Within rSCAN, BeC₂ [P4₂/mnm, no. 136] is found to have a calculated lowest direct band-gap energy E_dir of 2.269 eV.

When Ga0.4Al0.6N (alloy, wurtzite, P63mc) is measured, the band gap is 4.72 eV (film, 295 K, optical transmission). Within HSE06 hybrid DFT, ordered Ga₀.₄Al₀.₆N [I4/mmm, no. 139] (+1.2% shear deformation between [110] and [001]) is found to have a calculated lowest direct band-gap energy E_dir of 4.247 eV.

Sn₂AlNbO₆ [Pmm2, no. 25] was studied in optB86b-vdW, where its calculated lowest direct band-gap energy E_dir equals 1.252 eV.

Mg₅ZnO₆ [P4̄m2, no. 115] (external pressure of 3 GPa) was studied in optPBE-vdW, where its calculated lowest direct band-gap energy E_dir equals 2.500 eV.

KLi₂As [R3̄m, no. 166] was studied in PBEsol+D3, where its calculated lowest direct band-gap energy E_dir equals 0.423 eV.

Within HSE06 hybrid DFT, FrScS2 [P63/mmc] (on the lattice of FrScSe2) is found to have a calculated lowest direct band-gap energy E_dir of 2.744 eV.

Within DFT-LDA, Li₂CaI₄ [Cmmm, no. 65] is found to have a calculated lowest direct band-gap energy E_dir of 3.667 eV.

SrCO₃ [R3m, no. 160] (ε_biax = -2.25% in the (112̄0) plane, all other strains zero) was studied in DD-r2SCANH, where its calculated lowest direct band-gap energy E_dir equals 8.616 eV.

Within revPBE0, Mo₂SSeTe₂ [R3m, no. 160] ((0001) plane strained biaxially by +2.4%) is found to have a calculated lowest direct band-gap energy E_dir of 1.884 eV.

Cs3H2F [P-3m1] was studied in PBE0, where its calculated lowest direct band-gap energy E_dir equals 4.663 eV.

Within mBJ, CdAg2I4 [I-42m] is found to have a calculated lowest direct band-gap energy E_dir of 3.052 eV.

Cs₂AgSbCl₆ double perovskite was studied in DFT-LDA, where its calculated lowest direct band-gap energy E_dir equals 2.216 eV.